Formula, Symmetry, Case, Functional, Cell volume per atom [Å³ per atom], observed
TlAgTe, Pnma, -, r2SCAN+rVV10, 27.7, volume = 27.44 Å³/atom (diffraction)
CrVO4-type VPO4, Cmcm, -, HSE06 hybrid DFT, 10.8, volume = 10.65 Å³/atom (diffraction)
Ti2TaTl, P4/mmm, no spin, r2SCAN meta-GGA, 18.5, -
Ga2AlAsSe3, Cm, -, r2SCAN+rVV10, 23.8, -
Sc2Te, "Pnma, no. 62", -, r2SCAN+rVV10, 23.4, -
CaTeO3, "P21, no. 4", -, r2SCAN meta-GGA, 17.2, volume = 17.48 Å³/atom (diffraction)
Hf14ZrNbO32, P1, -, r2SCAN meta-GGA, 11.5, -
Mg16InGa7P8N32, "Cm, no. 8", -, r2SCANh, 11.0, -
Fe8Co2Ga, "C2/m, no. 12", -, r2SCAN meta-GGA, 11.7, -
Sc2Ni3Si4, Cmce, -, r2SCAN meta-GGA, 13.4, -
Hf2Zn, I4/mmm, -, r2SCAN meta-GGA, 19.5, -
Mg7Ga16SnTe16Se16, "C2, no. 5", -, HSEsol, 28.4, -
CsGe26Te27, Fm-3m, no spin, HSEsol, 26.4, -
AgPdZr2F11, C2/m, -, r2SCAN meta-GGA, 15.5, volume = 15.31 Å³/atom (diffraction)
Ba8Sr8Ti15SiO48, "I4mm, no. 107", -, r2SCANh, 12.2, -
NdIr2Al2, P4/nmm, -, r2SCAN meta-GGA, 18.4, -
Cs4SrSn3Se9, "R3, no. 146", -, r2SCAN+rVV10, 35.0, "volume = 34.71 Å³/atom (293 K, diffraction)"
Ba2ZnO3, C2/c, -, HSE06 hybrid DFT, 17.4, volume = 17.36 Å³/atom (diffraction)
TmRh4Ge2, "Pnma, no. 62", -, r2SCAN meta-GGA, 15.3, -
Sr2Sb2O5, P21/m, -, HSE06 hybrid DFT, 18.6, -
Li2BaSiS4, "I-42m, no. 121", -, r2SCAN meta-GGA, 22.0, -
Y2Ge, "P-62m, no. 189", non-spin-polarized, r2SCAN meta-GGA, 25.8, -
YNi7O12, "Im-3, no. 204", -, r2SCAN meta-GGA, 9.1, -
CsTl3Bi2, "Cmmm, no. 65", -, r2SCAN+rVV10, 37.1, -
Ca3Pt4ZnAl6, "Immm, no. 71", -, r2SCAN meta-GGA, 19.1, -
SbSe2, "C2/m, no. 12", -, r2SCAN+rVV10, 29.4, -
Mn4FeGe, P-6m2, -, r2SCAN meta-GGA, 13.9, -
BaRhF5, "C2/c, no. 15", -, r2SCAN meta-GGA, 18.1, -
TiV3C4, "Pm-3m, no. 221", non-spin-polarized, r2SCAN meta-GGA, 9.2, -
Li2TeCl6, "P-31m, no. 162", -, r2SCAN+rVV10, 23.0, -
CrCu48Sn15, "Fmm2, no. 42", -, r2SCAN meta-GGA, 14.0, -
CdZn7S8, F-43m, -, r2SCAN meta-GGA, 20.3, -